Calculated properties

compound & space group & functional & remark & calculated band gap [eV] & lab value \\
\hline
sodium vanadium oxide (Na₃V₃O₈) & C2/c, no. 15 & r2SCAN+U & - & 1.51 & - \\
MgZn2S3 & Cmc21 & DD-r2SCANH with spin-orbit coupling & - & 4.64 & - \\
Li3SbO4 & I-43m & DD-RSH-CAM with spin-orbit coupling & - & 6.47 & - \\
Ga2Si4O11 & P1 & DD-RSH-CAM with spin-orbit coupling & - & 8.50 & - \\
praseodymium nickel silicide (Pr₂Ni₃Si₅) & Ibam, no. 72 & r²SCAN & 4f levels left out & 0.00 & - \\
titanium tin oxide (TiSn₂O₄) & P4₂/mbc, no. 135 & evGW0 & - & 2.61 & band gap = 1.5 eV (powder, surface photovoltage spectroscopy) \\
Li₂GeN₂ & P2₁/c, no. 14 & r2SCANh & - & 4.20 & - \\
Sc₄GeTe₄ & P4₁, no. 76 & HSE06 & - & 0.00 & - \\
CaMgZnAs2 & P3m1 & HSE06 & - & 1.56 & - \\
YSbS₃ & P2₁/m, no. 11 & r2SCAN+D4 & - & 1.00 & - \\
copper aluminum telluride (CuAlTe₂) & I4̄2d, no. 122 & an optimally tuned hybrid with spin-orbit coupling & - & 2.15 & band gap = 2.06 eV \\
InAlP2 & P-4m2 & TASK & - & 2.33 & Al0.5In0.5P (alloy, F-43m): smallest direct gap = 2.69 eV (film, 5 K) \\
Bi₂(SO₄)₃ & C2/c, no. 15 & HSE06 & - & 6.02 & - \\
lanthanum gallium nitride (La₂GaN₃) & C2/c, no. 15 & HSE06 & - & 2.63 & - \\
lanthanum zirconium oxide (La₂Zr₂O₇) & C2/m, no. 12 & HSE06 & - & 5.64 & - \\
barium magnesium oxide (BaMgO₂) & P3₁21, no. 152 & PBE0 & - & 5.47 & - \\